MoO3 (Ama2) by PBE (remark: doubtful) -> hole mass (harmonic mean over directions) 2.865 m_e
SnSe2, sheet by HSE06 -> ionization energy 6.58 eV
Sr2SnTiO6 (Pmm2) by r²SCAN (remark: doubtful: it includes the strain energy of another functional's geometry) -> energy of formation -2.99 eV/atom
YNbSi2 (Pmn21) by PET-MAD-S 1.6 (machine-learned potential) (remark: without LO-TO splitting) -> top optical phonon 388 cm-1
GeSi2N4 (Pm), -1.6% biaxial strain in the (100) plane by PBE -> mean in-plane stress, positive in tension -6.675 GPa
MgSn3O4 (Pmm2), at 4.5 GPa by rev-vdW-DF2 (remark: doubtful: the gap is so narrow that the bands may be inverted) -> hole mass (harmonic mean over directions) 0.543 m_e
PbGe4Se3Te2 (R3m), biaxially strained by +2.4% in the (0001) plane by SevenNet-0 (machine-learned potential) -> volume 27.7 Å³/atom
GdGa3O6 (Cm) by MACE-MPA-0+D3(BJ) (machine-learned potential) -> energy of formation -2.41 eV/atom
Mn5Co4Ni (P4/mmm) by PBEsol -> energy of formation 0.03 eV/atom
Cr2MoN3 (P-62c) by PBEsol -> density of states within about 0.4 eV of the Fermi level 0.676 states/eV per atom, spin polarisation near the Fermi level 13.45 %, largest spin moment on one atom 0.822 μB
C54 TiSi2 (Fddd), +1.5% strain applied along the [010] axis by PBE -> density of states within about 0.2 eV of the Fermi level 0.365 states/eV per atom
SrCu2O2 (I41/amd) by LDA -> volume 13.8 Å³/atom
CdIn2SnO6 (P-6m2) by SevenNet-l3i5 (machine-learned potential) -> shear modulus (Hill average) 27.14 GPa, Young's modulus (Hill average) 75.34 GPa, elastic constant C11 181.0 GPa, elastic constant C12 150.1 GPa, elastic constant C13 77.98 GPa, elastic constant C33 113.1 GPa
CsKFe4As4 (Cmmm), -0.75% strain applied along the [100] axis by PBE -> theoretical band gap 0.00 eV
CdSiN2 (R3m) by PET-MAD-S 1.6 (machine-learned potential) (remark: without LO-TO splitting) -> top optical phonon 1072 cm-1
rock salt NbN by PBEsol (remark: doubtful) -> mean distance to the nearest neighbour 2.186 Å
Bi8Te9 (R-3m), -2% biaxial strain in the (0001) plane by r²SCAN+D3(BJ) -> volume 34.4 Å³/atom; vs experimental value: unstrained Bi8Te9 (R-3m): volume = 34.02 Å³/atom (diffraction)
L12 Pd3Sn by PET-OMAD-S (machine-learned potential) -> shear modulus (Hill average) 63.54 GPa, Young's modulus (Hill average) 169.4 GPa, elastic constant C11 235.3 GPa, elastic constant C12 136.1 GPa, elastic constant C44 75.02 GPa, Poisson's ratio (Hill average) 0.333
CuInSn (P3m1) by PET-OMat-S (machine-learned potential) (remark: without LO-TO splitting) -> top optical phonon 165 cm-1
cubic double perovskite Ba2YBiO6 by LDA -> volume 15.4 Å³/atom; vs experimental value: volume = 15.73 Å³/atom (diffraction)
27R-SiC (R3m), -0.8% uniaxial strain along [11-20] by PBEsol -> hole mass (harmonic mean over directions) 0.707 m_e, energy relative to the unstrained cell 1.028 meV/atom, uniaxial stress, positive in tension -3.804 GPa; vs experimental value: unstrained SiC (4H, P63mc): hole mass = 1 m_e (300 K)
CdAsTe3 (C2/m) by PBE+D3(BJ) (remark: doubtful) -> density of states within about 0.2 eV of the Fermi level 0.223 states/eV per atom
SnZnO2 (P4mm) by PBE+D3(BJ) -> theoretical smallest direct gap 1.793 eV
CuAlSn (I4mm) by PBE -> energy of formation 0.11 eV/atom
ScLuIn2O6 (P-3m1) by MACE-MPA-0 (machine-learned potential) -> shear modulus (Hill average) 56.11 GPa, Young's modulus (Hill average) 150.1 GPa, elastic constant C11 236.6 GPa, elastic constant C12 149.4 GPa, elastic constant C13 101.7 GPa, elastic constant C33 215.3 GPa
MnFeCo (I4mm), -1% strain applied along the [100] axis by PBEsol -> density 8.516 g/cm³, mean distance to the nearest neighbour 2.415 Å, shortest distance from Co to its first shell of neighbours 2.407 Å, longest distance from Co to its first shell of neighbours 2.431 Å, mean transverse strain 0.393 %
CdSn5O6, nanosheet by PBEsol (remark: doubtful) -> ionization energy 4.84 eV
Fe3TlSe3 (P63/m) by PET-OMat-S (machine-learned potential) -> volume 21.8 Å³/atom
Zn3S2Se (C222), -1.2% strain applied along the [010] axis by PBE -> longest distance from S to its first shell of neighbours 2.406 Å, mean transverse strain 0.331 %
TiC (Fm-3m), cell parameters taken from TiN by MACE-MPA-0 (machine-learned potential) -> shear modulus (Hill average) 239.4 GPa, Young's modulus (Hill average) 588.0 GPa, elastic constant C11 784.3 GPa, elastic constant C12 148.8 GPa, elastic constant C44 197.8 GPa, Poisson's ratio (Hill average) 0.228; vs experimental value: unstrained TiC (Fm-3m): C11 = 513 GPa (single crystal, 298 K); unstrained TiC (NaCl type, Fm-3m): Young's modulus = 451 GPa (298 K); unstrained TiC (cubic, Fm-3m): C12 = 113 GPa (single crystal, 298 K), C44 = 175 GPa (single crystal, 298 K); unstrained TiC (face centered cubic, Fm-3m): shear modulus = 186 GPa, Poisson's ratio = 0.19
Al2H3P3O9 (P63/m) by MACE-MPA-0 (machine-learned potential) -> volume 11.8 Å³/atom; vs experimental value: volume = 11.26 Å³/atom (291 K, diffraction)
TiSnS4 (P2/m), cell parameters taken from ZrSnS4 by PBE+D3(BJ) -> mean distance to the nearest neighbour 2.495 Å, mean distance from the Ti site to its 6 nearest neighbours 2.478 Å